Simulation summary

WMoTe4 [P-6m2] / rVV10 / lattice constant a 3.598 Å / cell parameter along the c axis 14.24 Å / crystal density 8.220 g/cc / average nearest-neighbor distance 2.767 Å / mean nearest-neighbour (NN) distance of tellurium for a coordination number of 3 2.767 Å
Al₅PAs₄ [R3m], P-site Ge, 1 out of 4 / DFT-PBE / lattice constant a 4.029 Å / cell parameter along the c axis 49.51 Å / ⟨dNN⟩ (dopant site, 4-fold coordination) 2.491 Å / relative variation of the volume per atom 0.896 %
BiSbSe₂Te [R3m] / PBE+D3(BJ) / lattice constant a 4.171 Å / cell parameter along the c axis 28.76 Å / crystal density 7.086 g/cc / average nearest-neighbor distance 2.907 Å / average spacing between neighboring layers 9.586 Å; vs experiment: a = 4.16, c = 29.41 Å (powder XRD of crushed crystals)
In₅GaN₃As₃ [P31m], As-site Sb (next to 1 Ga and 3 In), 1 out of 9 / DFT (LDA) / lattice constant a 6.490 Å / cell parameter along the c axis 6.594 Å / ⟨dNN⟩ (dopant site, 4-fold coordination) 2.683 Å / relative variation of the volume per atom 1.123 %